First-principles data

formula & space group & system & method & remark & result & experimental value \\
\hline
gas-phase reaction AlH2(acac) → AlH2 + acac & - & acac: acetylacetonate & rev-vdW-DF2//PBE0-D3(BJ) & not checked against measurements & ΔH_298K of reaction 550.6 kJ/mol & - \\
interstitial H defect in the near-interface region of an Al$_{2}$O$_{3}$/4H-SiC(0001) stack & - & 2.5 Å into the 4H-SiC from interface 1, the Si face, (0001), of 4H-SiC against Al2O3, bonded to 1 C + 1 Si at charge +1, bonded to 3 Si at charge -1 & r²SCAN & one site in one model; a metastable level in HSE06; the same calculation in HSE06 missed its lab check & thermodynamic transition level ε(0/-1) relative to the 4H-SiC valence band maximum 0.89 eV & - \\
cubic Cu & Fm$\bar{3}$m, no. 225 & substitutional-interstitial Ru-N pair (Ru on the Cu site), 108-site supercell, pair separation 1.86 Å, 4 common host neighbors, N coordinated by 5 Cu & RPBE on rescaled r²SCAN geometries & not checked against measurements & binding energy (positive for attraction) 0.648 eV & - \\
tetragonal LaRh$_{2}$B$_{2}$C & I4/mmm, no. 139 & - & r²SCAN & - & length of lattice vector a 3.885 Å; c 10.308 Å & a = 3.896, c = 10.247 Å (polycrystal, powder X-ray diffraction) \\
beta-Si3N4 & P63/m & B on Si's site next to C on N's site, charge +1, C1 symmetry, local vibrational mode: the highest of 3 & HSE06 at r²SCAN's lattice & may lie within the host's longitudinal optical band & harmonic frequency 1178 1/cm & - \\
gaseous PhCOOH & - & name: benzoic acid & CCSD(T)//ωB97X-D3(BJ) & not checked against measurements & VDE of the anion 0.31 eV & - \\
gas-phase dissociative electron attachment e⁻ + Zr(MeCp)Me → ZrMe + MeCp⁻ & - & - & PBE0-D3(BJ)//ωB97X-D3(BJ) & not checked against measurements; a ground state's spin is unsure & thermochemical threshold at 0 K 3.01 eV & - \\
rutile TiO$_{2}$ & - & O vacancy, charge +1, spin 1/2, about Cs symmetry, nucleus: O with 3 Ti at 1.87 to 1.99 Å, 1.99 Å from the atom with the most spin & r²SCAN on HSE06 geometries & the defect's images may have set the spin's place; its structure isn't quite that of the measured centre & spin density integrated over the atom's Voronoi cell 0.013 electrons & - \\
hydrogen–indium neutral-atom pair in isolation & - & different orbitals for different spins, lowest state found & scalar-relativistic ωB97M-V & unlike r2SCAN's & 2M_S at R = 0.7 Å 0.00; 2M_S at R = 0.8 Å 0.00 & - \\
gaseous (tert-butyl)arsine (AsH2(tBu)) & - & C atom (bonded to 3 C and As), single molecule in vacuum & HSE06 ΔSCF on r²SCAN+rVV10 geometries & its lab check passed, but lacked some of these elements & C 1s binding energy (referenced to the vacuum level, calibrated to one measured line) 290.66 eV; C 1s binding energy shift relative to C bonded to 4 H in gas-phase CH$_{4}$ -0.18 eV & - \\
gas-phase reaction cyclo[C(C(CH2)(CH3))CHCHC(CH3)CHCH] → cyclo[C(C(CH2)(CH3))CHCHC(CH2)CHCH] + H & - & - & a collision-limit estimate on ωB97M-V//PBE0-D3(BJ) with Lindemann falloff & not checked against measurements & log10 of the upper limit to the rate constant in s⁻¹ at 300 °C in 100 Pa of N$_{2}$ -17.9 & - \\
amorphous InGaZnO$_{4}$ with a low mass density of 5.24 g cm⁻³ & - & H atom (neighbours Zn at 1.75 Å (which has 2 O), In at 1.78 Å (4 O); nearest O at 2.52 and 2.56 Å) at an O vacancy holding one H (charge -1; as H on metal; the missing O was bonded to 1 Ga and 2 Zn; nearest metals Zn at 1.3 Å, Zn at 1.6 Å, Ga at 1.7 Å, In at 3.1 Å and Zn at 3.5 Å) & LAK on r²SCAN geometries & such values missed their lab check, which had only other elements; a learned potential made the glass; metals trap two of the electrons, and in HSE06 such forms are almost never as stable as charge +1 & ²H quadrupolar coupling constant (C_Q) 0.063 MHz; EFG asymmetry parameter η 0.40 & - \\
non-polar orthorhombic (Pbcn) HfO2 with Ta on 12.5% of the cation sites and N on 6.25% of the anion sites & - & stress-free, one quasi-random Hf28Ta4O60N4 cell & r²SCAN+rVV10 & not checked against measurements & smallest of the three pseudocubic lattice parameters 4.885 Å; intermediate pseudocubic lattice parameter 5.185 Å; long-axis lattice parameter of the pseudocubic cell 5.712 Å & - \\
a-Al$_{2}$O$_{3}$ with an OH site density of 7.2 sites/nm² & - & reaction O-H* + SiH4 → O-SiH3* + H2, 1.11 nm² supercell & ωB97M-V//r²SCAN+rVV10 & r2SCAN+rVV10 missed its lab check on barriers; a higher saddle may lie on the way; an unconfirmed saddle; one patch of a glass that a learned potential made; other bonds change too; the slab has a lower form & apparent activation energy relative to the separated reactants 0.55 eV & - \\
gas-phase dissociation PhNO2 → Ph + NO2 & - & parent molecule: nitrobenzene & r²SCAN-D4//ωB97X-D3(BJ) & not checked against measurements & BDE at 0 K 2.85 eV & - \\
a-SiO$_{2}$ on a-InGaZnO$_{4}$ & - & Si atom (bonded to 4 O at 1.60 to 1.67 Å; 4.2 Å from the defect's centre; 1.1 Å into the amorphous SiO2 from the interface) at an O vacancy with added N (charge +4; spin moment 1 μB; 0.4 Å into the amorphous SiO2 from the interface) in a stack & HSE06 ΔSCF & atoms' shifts narrowly missed their lab check; one small model of the interface; the mean of any spin-split line; includes a wider rearrangement of the stack; atoms move off their sites; the passivant doesn't stay bonded at the defect; the frozen core made Si's shifts 12% too large in test molecules & XPS binding-energy shift of Si 2p from the same atom's defect-free value 1.80 eV & - \\
gaseous V(vinyl)Cl3 & - & name: trichloro(vinyl)vanadium & binary-encounter-Bethe (BEB) theory on Hartree-Fock orbitals with an ωB97M-V threshold & not checked against measurements; its ionization threshold is unsure; Hartree-Fock's electronic state may differ from DFT's & electron-impact ionisation rate coefficient for Maxwellian electrons at kT = 2 eV 2.9e-16 m³/s; electron-impact ionisation rate coefficient for Maxwellian electrons at kT = 3 eV 2.7e-15 m³/s; electron-impact ionisation rate coefficient for Maxwellian electrons at kT = 5 eV 1.9e-14 m³/s; electron-impact ionisation rate coefficient for Maxwellian electrons at kT = 10 eV 1.1e-13 m³/s & - \\
amorphous In-Ga oxide (In:Ga = 1:2) & - & O atom (bonded to 1 In and 3 Ga at 1.88 to 2.34 Å), defect-free, quenched sample 1 & r²SCAN with semicore states & such values missed their lab check; a learned potential made the glass & ¹⁷O quadrupolar coupling constant C_Q -2.98 MHz & - \\
Si(100)-(2×1), with one H on each dimer atom, after adsorbing 0.8 HCl per nm² & - & 1.18 nm² cell & r²SCAN+rVV10 & a rebuilt layer, which a real surface needn't reach & broken back-bond count per simulation cell 1 & - \\
monoclinic HfZrO$_{4}$ & Pc, no. 7 & O–H defect pair ($\mathrm{O_{i}}$–$\mathrm{H_{i}}$), polar orthorhombic phase, Hf and Zr in alternate (001) planes, charge -1, on the O site with 2 Hf at 2.04 to 2.14 Å and 1 Zr at 2.17 Å, atom: Zr with 8 O at 2.06 to 2.31 Å, 2.2 Å from the defect & r²SCAN & - & ground-state q$_{Bader}$(Zr) 2.66 e; Bader charge difference Δq of Zr (defective minus pristine crystal) -0.01 e & - \\
an O vacancy with 2 La in place of 2 Hf beside it near the interface of amorphous HfO2 on amorphous In2O3 & - & 1.0 Å into the amorphous HfO2 from interface 1 & HSE06 & one site in one model & total spin magnetic moment (q = +2) 0.00 μB & - \\
gas-phase dissociative attachment (e + HfCl$_{3}$(OAc) → OAc⁻ + HfCl$_{3}$) & - & - & PBE0-D3(BJ)//ωB97X-D3(BJ) & not checked against measurements & thermochemical threshold at 0 K 2.44 eV & - \\
pristine W(110) & - & reaction HfCl4 → HfCl3* + Cl* at a full inhibitor layer of 1,3-diisopropylimidazol-2-ylidene (bound by IiPr → C9H15N2* + ½ H2; 1.3 per nm²), less one molecule per cell,, at a gas pressure of 10 Pa, in a 1.48 nm² simulation cell & transition-state theory on r²SCAN+rVV10 & not checked against measurements; from a constrained structure, not a true saddle; the product can fall back, so it assumes a further step that takes 1 s; with estimated vibrations & log10(net TOF / s⁻¹) at 150 °C, without competing reactions -4.9; log10(net TOF / s⁻¹) at 250 °C, without competing reactions -3.8; log10(net TOF / s⁻¹) at 350 °C, without competing reactions -3.1 & - \\
otherwise clean Si(001)-2×1 in which the first atom's dimer partner is one Sb atom & - & reaction Cl* + H* → HCl(g) (recombinative desorption) at neighbouring atoms of two dimers in one row (Si-Cl and Si-H), 2.36 nm² surface cell & transition-state theory on RPBE//r²SCAN+rVV10 & r2SCAN+rVV10 missed its lab check on barriers; the products lie above the transition state; the saddle may be that of another motion & log10 of the rate constant in s⁻¹ at 400 °C -3.7; log10 of the rate constant in s⁻¹ at 600 °C 0.3; log10 of the rate constant in s⁻¹ at 800 °C 2.9; log10 of the rate constant in s⁻¹ at 1000 °C 4.6 & - \\
OH-terminated α-cristobalite SiO$_{2}$(101) bearing 4.9 single Si–OH groups per square nanometer & - & Zr atom (in C7H12NZr; bonded to H, N and 5 C, and to O of the surface) of the adsorbed product of the step O-Zr(C5H5)(NMe2)2* → O-ZrH(C5H5)(NMe2)* + MeN=CH2 (earlier: ZrCp(NMe2)3 binds at O-H and loses NMe2 as HNMe2), adsorbate coverage of 0.61 per nm² & HSE06 ΔSCF on r²SCAN+rVV10 geometries & its lab check passed, but had no case like this; its calibration, in a metal, may not carry over; the product may have lower forms; less sure for a transition metal in a compound & zirconium 3d5/2 ionisation energy referred to the adsorbate-free surface's vacuum level after calibration against a single measured line 186.50 eV & - \\
amorphous silicon oxyfluoride (SiOF) whose F atomic fraction is 7% (represented by Si$_{36}$F$_{8}$O$_{68}$) & - & one NO molecule, at the bottleneck of one simulation cell, in a ring of 7 Si and 7 O, centered 2.09 Å from the nearest atom of the unperturbed glass, shortest O–O contact 2.61 Å & transition-state theory on r²SCAN+rVV10 & not checked against measurements; the glass is a bond-switching model; the search can miss sites where the gas takes an electron or reacts; uncertain by an order of magnitude or more; a real film may be far more permeable & log10 P at 25 °C for that cell (dilute-gas permeability P in mol/(m·s·Pa)) -22.9; log10 P at 200 °C for that cell (dilute-gas permeability P in mol/(m·s·Pa)) -20.2; log10 P at 400 °C for that cell (dilute-gas permeability P in mol/(m·s·Pa)) -18.8; log10 P at 900 °C for that cell (dilute-gas permeability P in mol/(m·s·Pa)) -17.2 & - \\
hexagonal Ti$_{5}$Si$_{3}$ & P6$_{3}$/mcm, no. 193 & vacancy-assisted Ta migration, substitutional on the Ti site, paired with V_Ti & optB86b-vdW on r²SCAN geometries & not checked against measurements; activation energies built on it missed their lab check & migration energy along [001] 3.05 eV; E$_{m}$ (3D), upper bound 3.78 eV; highest saddle-point energy for solute jumps, relative to the most stable solute–vacancy pair 2.10 eV & - \\
single Pt atom on freestanding 1T-PtS$_{2}$ monolayer with one S vacancy in the top S layer & - & relaxed adsorption geometry, approach from above & r²SCAN+rVV10 & - & electrons lost by Pt according to Bader charge analysis -0.03 e; Hirshfeld atomic spin moment, Pt 0.00 μB; M$_{tot}$ 0 μB; minimum Pt-Pt distance 2.53 Å & - \\
the gas-phase dissociative electron attachment e⁻ + In(vinyl) → In + C2H3⁻ & - & - & ωB97M-V//ωB97X-D3(BJ) & not checked against measurements & thermochemical threshold at 0 K 1.88 eV & - \\
pristine C54 TiSi$_{2}$(001) & - & surface Si atom (bonded to 2 Si and 4 Ti, and to B of the adsorbate; 0.1 Å below the adsorbate-free surface's top heavy atom) beside intact adsorbed BCl3, adsorbate coverage of 0.64 per nm² & RPBE ΔSCF on r²SCAN+rVV10 geometries & its lab check passed, but had no case like this; the thin slab distorts; the surface is metastable, as it has a lower form & Si 2p3/2 core-electron binding energy (CEBE) from E$_{F}$ on a scale anchored to one measured line 99.03 eV; binding energy offset of the silicon 2p3/2 photoemission peak from the substrate's own peak -0.05 eV & - \\
O vacancy in the vicinity of the a-In$_{3}$GaZn$_{2}$O$_{8}$/a-HfO$_{2}$ interface & - & 0.0 Å into the amorphous HfO2 from interface 2, total charge +2, reaction: H in the O vacancy + H on a nearby anion → the vacancy + H2 & r²SCAN + harmonic transition-state theory & one path at one site in one model; the reactants have a lower arrangement; only H's modes are counted; no tunnelling; not checked against measurements & ratio of forward rate constants for H and D, k$_{f}$(H)/k$_{f}$(D), at 125 °C 2.6; ratio of forward rate constants for H and D, k$_{f}$(H)/k$_{f}$(D), at 400 °C 2.0 & - \\
(111) facet of In$_{2}$O$_{3}$ in the bixbyite structure, hydroxylated to 3.4 bridging OH per nm² & - & surface In atom (bonded to 6 O; 1.2 Å below the surface's top heavy atom; one of 10 alike) & r²SCAN on r²SCAN+rVV10 geometries & - & ground-state partial charge on In from Bader analysis 1.95 e; Bader charge of In with the core hole (hole charge included) 2.38 e; range of initial-state In 3d5/2 core-level shifts among like atoms (max − min) 0.49 eV & - \\